- Rh in Fm-3m: PBEsol cell volume per atom 14 Å^3/atom [observed: volume 13.75 Å³/atom (diffraction)]
- KAsSe3 in Immm, on the lattice of KAsS3: PBEsol DOS near EF (about ±0.2 eV) 0.209 states/eV per atom
- monoclinic La2Mo2C3 in C2/m, no. 12: PET-MAD-S 1.6 (machine-learned potential) bulk modulus B 110 GPa
- tetragonal Ti5WMn4 in P4/mmm, no. 123, pressure: 4 GPa: PBEsol DOS near EF (about ±0.2 eV) 1.123 states/eV per atom
- TeAsI in C2/m: LAK calculated bandgap energy 0.7 eV
- MgLi2SiS4 in I-42m: PBEsol C13 35.14 GPa, C33 53.66 GPa, C44 22.21 GPa, Poisson's ratio (Voigt–Reuss–Hill average) 0.322, aggregate compressional wave velocity VP 5.875 km/s, transverse sound velocity vt of the polycrystalline aggregate 3.011 km/s
- orthorhombic LiMnO4 (lithium permanganate) in Cmcm, no. 63: HSE06 formation energy -1.0 eV per atom
- monoclinic Fe2Pt5Ni3 in C2/m, no. 12, uniaxial [010] strain of +2%: PBEsol net spin moment 0.9 Bohr magnetons per atom
- Ca2Ir4ZnSi3 in P-4m2: TM calculated bandgap energy 0.0 eV
- TaP in I41md, -0.8% uniaxial strain along [110]: r2SCAN strain-induced change in total energy 1.232 meV/atom, stress along the uniaxial loading direction (positive for tension) -3.260 GPa
- Ca4CdSn2 in R-3m, at 6 GPa: r2SCAN cell volume per atom 28 Å^3/atom
- tetragonal Os4Rh5 in I4/mmm, no. 139, constrained to the Os4Pt5 lattice: PET-OMat-S (machine-learned potential) C44 171.9 GPa, Poisson's ratio (Voigt–Reuss–Hill average) 0.248, aggregate compressional wave velocity VP 5.096 km/s, transverse sound velocity vt of the polycrystalline aggregate 2.951 km/s, Debye temperature (elastic) 394.7 K
- Sn4Pb2S3Te3 in P2/m: SevenNet-l3i5 (machine-learned potential) cell volume per atom 30 Å^3/atom
- karrooite (magnesium dititanate), +3.6% shear deformation between [010] and [100]: PBEsol hole conductivity effective mass (directional harmonic mean) 1.052 m₀, strain-induced change in total energy 2.343 meV/atom, tangential stress 1.845 GPa
- Sc4PtAg2Ga in R-3m: PET-OMat-S (machine-learned potential) cell volume per atom 19 Å^3/atom
- orthorhombic Mg2BiSbN4 in Pmn2_1, no. 31: HSE06 cell volume per atom 15 Å^3/atom
- NiAs-type aluminum phosphide in P6_3/mmc, no. 194, ε_biax = -2.25% in the (11-20) plane, all other strains zero: LDA DOS near EF (about ±0.2 eV) 0.144 states/eV per atom
- GdAgO2 in P63/mmc: HSE06 net spin moment 1.8 Bohr magnetons per atom
- A15 Ta3Sn, pressure: 8 GPa: PBEsol DOS near EF (about ±0.2 eV) 1.144 states/eV per atom
- trigonal MoW2Se3Te3 in P3m1, no. 156: rev-vdW-DF2 formation energy -0.1 eV per atom
- triclinic PtSCl2 in P-1, no. 2, +1.2% biaxial strain parallel to (100): HSE06 calculated bandgap energy 2.8 eV
- HfRh3B in Pm-3m: PET-MAD-S 1.6 (machine-learned potential) formation energy -0.8 eV per atom
- orthorhombic RuAl2 in Fddd, no. 70: HSE06 calculated bandgap energy 0.6 eV [observed: band gap 0.3 eV (polycrystal, 95% dense, Arrhenius fit of resistivity above 500 K)]
- Heusler MnFe2Si, -1% biaxial strain parallel to (001): HSE06 calculated bandgap energy 0.0 eV